Computed values

- Mg2Ge3ZnS6 [P2/m], at 3 GPa: DFT-r2SCAN longest S–neighbour distance in the first coordination sphere 2.628 Å, ΔV/V0 -3.617 %
- ordered Hg0.125Zn0.875S0.875Se0.125 [P3m1]: Stillinger-Weber (force field) GH 22.42 GPa, VRH-averaged elastic modulus E 61.27 GPa, elastic stiffness constant C11 101.3 GPa, elastic stiffness constant C12 58.65 GPa, elastic stiffness constant C13 62.83 GPa, elastic stiffness constant C33 120.8 GPa
- ordered In0.6Ga0.4P0.8As0.2 [I-4m2], pressurized to 1.5 GPa: DFT-r2SCAN cell volume per atom 23.5 A^3/atom
- Pt3TiTeSe7 [Cm], +1.6% (001) biaxial strain: BEEF-vdW (remark: doubtful: it relaxed to a cell whose proportions differ from the given one's by over 8%) theoretical Eg^dir 0.524 eV
- Al3N2As [Cmc21], +0.75% (001) biaxial strain: DFT-HSE06 cell volume per atom 13.5 A^3/atom
- KTaN2 [Fd-3m]: PET-MAD-S 1.6+D3(BJ) (machine-learned potential) (remark: without LO-TO splitting) ω_max(Γ) 1114 cm^-1
- ordered Ti2CTe0.5Se0.5 [P-6m2], constrained to the Zr4C2TeSe lattice: DFT-PBEsol theoretical bandgap 0.00 eV
- triple perovskite Ba3CoNb2O9: DFT-r2SCAN maximum local spin moment 2.694 μ_B [expt.: ordered moment = 0.97 μB (for Co, 0.24 K, neutron powder diffraction)]